rSCAN run on CsKFe4As4 in Cmmm, uniaxial strain ε = -2.25% along [100] finished: density of states within about 0.2 eV of the Fermi level = 0.593 states/eV per atom, spin polarisation near the Fermi level = 23.13 %, largest spin moment on one atom = 1.652 μB
revPBE run on CoNiGeSi in P21, ε_biax = +1.6% in the (001) plane finished: density of states within about 0.2 eV of the Fermi level = 0.501 states/eV per atom
DFT (LDA) run on ScB3N4 in Imm2, at a pressure of 3 GPa finished: density of states within about 0.2 eV of the Fermi level = 0.205 states/eV per atom
BLYP run on WN in P63mc, on the lattice of NbN finished: density of states within about 0.2 eV of the Fermi level = 0.836 states/eV per atom, mean Fermi velocity = 2.998 10⁵ m/s
DFT-PBE run on LaMn2Si2 in I4/mmm, +4.5% uniaxial strain along [110], other dimensions held finished: density of states within about 0.2 eV of the Fermi level = 0.651 states/eV per atom, spin polarisation near the Fermi level = -25.48 %, largest spin moment on one atom = 2.006 μB, energy relative to the unstrained cell = 22.62 meV/atom, uniaxial stress, positive in tension = 9.064 GPa [experimental value: unstrained LaMn2Si2 (I4/mmm): ordered moment = 2.74 μB (for Mn, 4.2 K, neutron powder diffraction)]
DFT (LDA) run on ZrVO4 in P-3m1 finished: density of states within about 0.2 eV of the Fermi level = 0.463 states/eV per atom, spin polarisation near the Fermi level = 99.93 %, largest spin moment on one atom = 0.901 μB
DFT-PBE run on CaPd2As2 in I4/mmm, ε_biax = +1% in the (001) plane finished: density of states within about 0.2 eV of the Fermi level = 0.391 states/eV per atom, energy relative to the unstrained cell = 0.990 meV/atom, mean in-plane stress, positive in tension = 0.824 GPa
RPBE run on CoPtB2 in Amm2 finished: density of states within about 0.2 eV of the Fermi level = 0.446 states/eV per atom, mean Fermi velocity = 3.814 10⁵ m/s
WC run on HfWN2 in P-6m2, uniaxial strain ε = -0.8% along [0001] finished: density of states within about 0.2 eV of the Fermi level = 0.329 states/eV per atom
DFT (LDA) run on VHfCN in R3m, +2% uniaxial strain along [1-100] finished: density of states within about 0.2 eV of the Fermi level = 0.457 states/eV per atom, mean Fermi velocity = 3.980 10⁵ m/s
DFT-PBEsol run on FeCoNi in P2/m, uniaxial strain ε = -0.8% along [001] finished: density of states within about 0.2 eV of the Fermi level = 0.810 states/eV per atom, spin polarisation near the Fermi level = -61.55 %, largest spin moment on one atom = 2.629 μB
LAK run on Rh3Si2 in P-3m1, -1% biaxial strain in the (0001) plane finished: density of states within about 0.2 eV of the Fermi level = 0.247 states/eV per atom, energy relative to the unstrained cell = 2.515 meV/atom, mean in-plane stress, positive in tension = -2.657 GPa
AM05 run on Bi2CSe in Cm finished: density of states within about 0.2 eV of the Fermi level = 0.116 states/eV per atom
DFT-PBEsol run on NiSb2 in Pnnm, biaxially strained by +2.4% in the (001) plane, cell otherwise fixed finished: density of states within about 0.2 eV of the Fermi level = 0.475 states/eV per atom
WC run on TaNbMn4 in F-43m finished: density of states within about 0.2 eV of the Fermi level = 1.558 states/eV per atom, spin polarisation near the Fermi level = -8.06 %, largest spin moment on one atom = 0.355 μB
DFT-r2SCAN run on Si4CGe3 in Amm2, uniaxial strain ε = +0.8% along [010] (remark: doubtful) finished: density of states within about 0.2 eV of the Fermi level = 0.099 states/eV per atom
DFT-PBE run on Mg3Cu3Bi4 in P-43m finished: density of states within about 0.2 eV of the Fermi level = 0.443 states/eV per atom
DFT-r2SCAN run on ZrNiSi4 in R-3m finished: density of states within about 0.2 eV of the Fermi level = 0.260 states/eV per atom
DFT-r2SCAN run on Fe3Pt2Ni3 in P4mm finished: density of states within about 0.2 eV of the Fermi level = 0.619 states/eV per atom, spin polarisation near the Fermi level = -54.30 %, largest spin moment on one atom = 3.097 μB
DFT-PBEsol run on NbMoN2 in P-3m1 finished: density of states within about 0.2 eV of the Fermi level = 0.441 states/eV per atom
DFT-PBE run on Pb4CGe3 in Amm2 finished: density of states within about 0.2 eV of the Fermi level = 0.279 states/eV per atom
PW91 run on WVN2 in P3m1, +5.4% shear strain between [1-100] and [11-20] finished: density of states within about 0.2 eV of the Fermi level = 0.826 states/eV per atom, energy relative to the unstrained cell = 7.488 meV/atom, shear stress = 3.712 GPa
DFT-r2SCAN run on Fe3Si in Pm-3m finished: density of states within about 0.2 eV of the Fermi level = 0.486 states/eV per atom, mean Fermi velocity = 4.743 10⁵ m/s, spin polarisation near the Fermi level = -1.15 %, largest spin moment on one atom = 2.605 μB [experimental value: Fe3Si (DO3, Fm-3m): ordered moment = 2.3 μB (for Fe, B site, neutron diffraction)]
DFT (LDA) run on brucite-type H2CoO2 (remark: doubtful: the average over energy may be far from the value at the Fermi level itself, and can even change the other way) finished: density of states within about 0.2 eV of the Fermi level = 0.906 states/eV per atom